crystal  symmetry  case  theory  remark  result  lab value
Co₂Ni₂Cu  #160  +1.5% biaxial strain in the (0001) plane  r²SCAN  -  electronic DOS in a window of about ±0.2 eV centered on the Fermi energy 0.956 states/eV per atom; electron spin polarization in an energy window around EF -71.40 %; largest atomic spin magnetic moment 1.889 Bohr magnetons  -
PbSnO₂  #99  -  PBE+D3(BJ)  -  density ρ 7.945 g/cm3; mean distance to the closest neighbouring atom 2.254 Å  -
Ag₂CuIn₃Sn₂  #6  -  PET-OMAD-S (machine-learned potential)  -  incompressibility 60 GPa  -
TiSi₂O₆  #21  P2 order with 67% unlike pairs  PBE  -  total energy with respect to the C222 configuration with 67% unlike-atom pairs 0.016 meV per atom  -
nickel gallate (NiGa₂O₄)  #160  -  PBE+U  -  largest atomic spin magnetic moment 1.790 Bohr magnetons  -
gold (Au)  #229  -  SCAN  -  avg. Fermi velocity vF 14.64 10⁵ m/s; elastic tensor component C11 165.1 GPa; elastic tensor component C12 170.2 GPa; elastic tensor component C44 58.68 GPa  -
SnGeBi₄Te₈  -  two-dimensional crystal, -1% uniaxial strain in its plane, at right angles to a shortest lattice vector  HSEsol  doubtful: the k-points may have missed a band edge, or a crossing of bands  theoretical band gap Eg 0.4 eV  -
Sn₂GeSiO₈  #35  -  GW (G0W0@PBE)  -  theoretical minimum vertical band gap 2.710 eV  -
HfTiN₂  #123  +3.6% shear strain between [100] and [001]  vdW-DF  -  electronic DOS in a window of about ±0.2 eV centered on the Fermi energy 0.444 states/eV per atom; avg. Fermi velocity vF 6.815 10⁵ m/s; E(ε) − E(0) 5.634 meV per atom; tangential stress 4.670 GPa  -
tin monoxide (SnO)  #31  -1% uniaxial strain along [001]  PET-OMAD-S+D3(BJ) (machine-learned potential)  doubtful: it relaxed to a cell whose proportions differ from the given one's by over 8%  E(ε) − E(0) 0.223 meV per atom; uniaxial tensile stress (negative in compression) -0.412 GPa  -
TiVO₄  #7  +1.5% biaxial strain in the (010) plane  PBEsol  -  electronic DOS in a window of about ±0.4 eV centered on the Fermi energy 0.360 states/eV per atom; largest atomic spin magnetic moment 0.941 Bohr magnetons; E(ε) − E(0) 3.261 meV per atom; direction-averaged in-plane stress σip (positive for tension) 3.933 GPa  -
ScAlO3  R3m  -2% uniaxial strain along [11-20]  PET-MAD-S 1.6 (machine-learned potential)  -  atomic volume 10 Å^3/atom  unstrained ScAlO3 (Pnma): volume 9.30 Å³/atom (283 K, diffraction)